tetragonal IrIn$_2$Ga in No. 141 by HSE06 => theoretical least direct gap 0.74 eV, theoretical band gap with spin-orbit coupling 0.73 eV, theoretical least direct gap with spin-orbit coupling 0.79 eV
monoclinic Na$_3$HfV$_2$Se$_6$ in No. 12 by HSE06 => theoretical least direct gap 1.29 eV, theoretical band gap with spin-orbit coupling 1.23 eV
orthorhombic K$_6$H$_4$S in No. 63 by HSE06 => theoretical least direct gap 3.47 eV, theoretical band gap with spin-orbit coupling 3.46 eV
rhombohedral Sn$_2$O$_3$ in No. 148 by GW (G0W0@r²SCAN) => theoretical least direct gap 4.27 eV, quasiparticle weight at valence top 0.79, quasiparticle weight at conduction bottom 0.81, theoretical band gap with spin-orbit coupling 3.99 eV, theoretical least direct gap with spin-orbit coupling 4.25 eV
BiCdCl in Cm by HSE06 => theoretical least direct gap 1.11 eV, theoretical band gap with spin-orbit coupling 0.28 eV, theoretical least direct gap with spin-orbit coupling 0.38 eV
Li4MnV3(PO4)4 in Pm by HSE06 => theoretical least direct gap 4.03 eV
triclinic La$_4$Ti$_3$O$_{12}$ in No. 2 by HSE06 => theoretical least direct gap 3.46 eV, theoretical band gap with spin-orbit coupling 3.43 eV; vs experimental value: La4Ti3O12 (R-3): band gap = 3.95 eV (powder, diffuse reflectance onset), optical gap = 3.9 eV (at an unstated temperature, from a diffuse-reflectance Tauc plot, on a powder)
monoclinic TlIn$_5$S$_8$ in No. 8 by HSE06 => theoretical least direct gap 2.62 eV, theoretical band gap with spin-orbit coupling 2.56 eV, theoretical least direct gap with spin-orbit coupling 2.61 eV